Calculated properties

- HfCo2 [Fd-3m], Mo substituting for Co, 1 in 16: r²SCAN (remark: doubtful: it includes the strain energy of another functional's geometry) substitution energy 0.30 eV
- MgCd2SSe2 [P3m1], (11-20) surface, 7.8 Å film: HSE ionization potential 6.25 eV
- Al2CuPtTi2 [P-6m2]: MS-B86bl (remark: doubtful: it includes the strain energy of another functional's geometry) energy of formation -0.64 eV per atom
- trigonal BaSi2 [P-3m1], neutral Au interstitial, 27-atom cell, Ba-rich: r2SCAN+SOC defect formation energy 1.39 eV
- CoRh4 [I4/m]: HSE net moment 0.76 μB per atom
- (110) Al2RhRu2Nb surface [P4mm], 4.3 Å film: HSE computed band gap 0.00 eV
- (001) Al12Ti surface [Im-3], 3.8 Å film: HSE (remark: doubtful: it includes the strain energy of another functional's geometry) surface energy 1.16 J/m²
- Pb2CsCl5 [Immm]: PET-OMAD-S+D3(BJ) (machine-learned potential) volume 28.8 Å³ per atom [experiment: Pb2CsCl5 (I4/mcm): volume = 30.19 Å³/atom (223 K, diffraction)]
- Rb2OsF2Cl4 [C2/m], neutral F interstitial, 36-atom cell: r²SCAN largest shift of a host atom 1.422 Å
- RuZr [Cmcm]: optPBE-vdW energy of formation -0.55 eV per atom [experiment: RuZr (Pm-3m): formation enthalpy = -137 kJ/mol (calorimetry)]
- Ti3Pt2NiSi3 [P3m1], (11-20) surface, 4.1 Å film: HSE computed band gap 0.37 eV
- (100) FeEuO3 surface [Pnma], 8.0 Å film: HSE (remark: not the ground state; doubtful: the run may have ended in a false, metastable or unconverged electronic or spin state) work function 4.79 eV
- Au3Y [Pmmn], Cu_Au (site 1 of 2), 1 in 24: r2SCAN+SOC density of states within about 0.4 eV of the Fermi level 0.351 states/eV per atom
- Zn3HgS4 [P-43m], Cd_Hg, 1 in 4: HSE computed widest gap near the Fermi level 2.474 eV, computed gap between filled and empty levels 2.474 eV
- MoAl5 [P6322], V substituting for Mo, 1 in 6: GGA-PBEsol substitution energy 0.49 eV
- GaCoMn2 [F-43m], Cr_Ga, 1 in 8: r²SCAN (remark: doubtful: the run may have ended in a false, metastable or unconverged electronic or spin state) lattice constant a 5.898 Å, mean distance from the doped site to its 8 nearest neighbours 2.539 Å, change in volume per atom 0.279 %
- Li2SrSiO4 [I-42m], neutral Li vacancy, 32-atom cell: r²SCAN net spin moment of the cell 1 μB, largest spin moment on one atom 0.109 μB
- alpha-CuP2O4H4, V_O^× (site 2 of 2), 44-atom cell: HISS (remark: doubtful) computed widest gap near the Fermi level 3.935 eV
- CsCl-type nickel monoaluminide, Co_Al, 1 in 16: r2SCAN+rVV10 density of states within about 0.4 eV of the Fermi level 0.460 states/eV per atom, spin polarisation near the Fermi level -7.16 %, net spin moment of the cell 2.64 μB, largest spin moment on one atom 2.051 μB
- Sn3Ag4Ba2Ge [P-4m2], Ag_Sn^× (4-fold site), 30-atom cell, from the pure elements: GGA-PBEsol defect formation energy 0.81 eV
- AgPd2Ca3 [P4/mmm]: HSE density of states within about 0.2 eV of the Fermi level 0.311 states/eV per atom
- Au7Al5 [C2/m], Pd substituting for Au (next to 4 Al and 9 Au), 1 in 21: r²SCAN density of states within about 0.4 eV of the Fermi level 0.253 states/eV per atom
- (100) Zn4PdPt surface [C2/m], 8.1 Å film: GGA-PBEsol surface energy 1.11 J/m²
- naquite (iron monosilicide), W_Fe, 1 in 16: SCAN+rVV10 (remark: doubtful: the moment doesn't fit the electron count, so bands are partly filled on this k-mesh) net spin moment of the cell 15.13 μB, largest spin moment on one atom 1.291 μB